DFT results

When Sr2LuSbO6 (R-3) is calculated with r2SCAN, the electronic permittivity by r2SCAN is 3.76.
We ran r2SCANh on CsNbN2 (I-42d) and found that its calculated least direct gap is 2.74 eV, its density is 5.01 g/cm³ and its energy above competing phases is -251 meV/atom.
We ran PBE on ScNiCuGa (F-43m) and found that its formation energy is -0.46 eV/atom.
We ran r2SCAN+U+rVV10 on Ca<sub>4</sub>FeO<sub>5</sub> (calcium iron oxide) (No. 166) and found that its volume is 12.8 Å³/atom.
When KCdP (P-6m2) (element: K) is calculated with PBEsol, harmonic, the lowest optical phonon at Γ (negative if imaginary) by PBEsol is 91 cm⁻¹, the highest phonon at Γ without the LO shift by PBEsol is 280 cm⁻¹, the lowest phonon among the waves that double the cell (negative if imaginary) by PBEsol is 40 cm⁻¹, the most imaginary phonon (negative, or 0 if there is none) by PBEsol is 0 cm⁻¹, the top of the phonon spectrum by PBEsol is 330 cm⁻¹ and the mean phonon frequency by PBEsol is 139 cm⁻¹.
We ran PBE on Ni<sub>5</sub>Al<sub>3</sub>Si<sub>2</sub> (nickel aluminum silicide) (No. 166) and found that its density is 6.14 g/cm³, its energy above competing phases is 37 meV/atom, its cohesive energy is 4.88 eV/atom and its states at Fermi level is 0.32 per eV per atom.
We ran r2SCAN on MnInBi<sub>2</sub> intermetallic (No. 122) and found that its density is 6.91 g/cm³, its energy above competing phases is 171 meV/atom, its cohesive energy is 2.44 eV/atom and its states at Fermi level is 0.28 per eV per atom.
We ran r2SCAN+U on BaYFe<sub>2</sub>O<sub>5</sub> (barium yttrium iron oxide) (No. 51) and found that its volume is 13.0 Å³/atom. Measurements on it find a volume of 12.97 Å³/atom (diffraction).
When Ni3ZrS4 (Pm-3n) is calculated with r2SCAN, the volume is 15.3 Å³/atom.
We ran r2SCAN+U on Li<sub>2</sub>Fe<sub>2</sub>(SO<sub>4</sub>)<sub>2</sub>F<sub>3</sub> (No. 1) (element: Li) and found that its mean binding energy of the Li is 4.89 eV per atom, its mean voltage for removing all the Li is 4.89 V, its swelling with the Li, against the emptied crystal is 2.2 %, its energy above rivals with all the Li removed is 114 meV per atom and its mean voltage of taking out all its Li is 4.89 V.
We ran a test of r2SCAN's magnetic order (no splitting calculated) on KCuMnS<sub>2</sub> (potassium copper manganese sulfide) (No. 119) and found that its mean altermagnetic splitting in HSE06 is 0.000 eV.
When Sc<sub>2</sub>ZrAs<sub>2</sub>Se<sub>2</sub> (No. 194) is calculated with r2SCAN+rVV10, the calculated band gap is 0.00 eV.
When chromium difluoride (No. 12) is calculated with r2SCAN+U, the calculated least direct gap is 3.16 eV.
When SrCrP (strontium chromium phosphide) (No. 129) is calculated with r2SCAN+rVV10, the largest atomic moment is 2.94 μB, the magnetisation is 0.00 T, the size of the spin polarisation at Fermi level is 0.0 % and the lead of parallel spins over the best other order is -292 meV per magnetic atom.
We ran r2SCAN on Ni<sub>7</sub>Sn<sub>8</sub> intermetallic (No. 10) and found that its net magnetic moment is 0.00 μB/atom.
We ran PBE on NaB<sub>2</sub>F<sub>7</sub> (No. 15) (no spin) and found that its density is 2.05 g/cm³ and its cohesive energy is 5.07 eV/atom.
When Sc<sub>2</sub>Ir<sub>5</sub>SiB<sub>2</sub> (No. 127) is calculated with r2SCAN, the density is 13.94 g/cm³, the energy above competing phases is -24 meV/atom, the cohesive energy is 7.00 eV/atom and the states at Fermi level is 0.24 per eV per atom.
When Na<sub>4</sub>SnO<sub>3</sub> (sodium tin oxide) (No. 2) is calculated with r2SCAN, the formation energy is -1.51 eV/atom.
We ran r2SCAN on MnPdSi (manganese palladium silicide) (No. 189) and found that its largest atomic moment is 3.71 μB, its magnetisation is 0.00 T, its size of the spin polarisation at Fermi level is 0.0 % and its lead of parallel spins over the best other order is -5 meV per magnetic atom.
When YSeF (P63/mmc) is calculated with r2SCAN, the net magnetic moment is 0.00 μB/atom.
When Ga<sub>4</sub>NbO<sub>8</sub> (gallium niobium oxide) (No. 12) is calculated with r2SCAN, the formation energy is -2.23 eV/atom.
We ran r2SCAN+rVV10 on CaIn<sub>2</sub>Pb<sub>2</sub> intermetallic (No. 65) and found that its density is 8.27 g/cm³, its energy above competing phases is 50 meV/atom, its cohesive energy is 3.05 eV/atom and its states at Fermi level is 0.38 per eV per atom.
We ran r2SCAN on TiRhSi (titanium rhodium silicide) (No. 189) and found that its density is 6.92 g/cm³, its energy above competing phases is 22 meV/atom, its cohesive energy is 5.93 eV/atom and its states at Fermi level is 0.75 per eV per atom.
When LaWN3 (R-3c) (no spin) is calculated with r2SCAN, the formation energy is -1.18 eV/atom.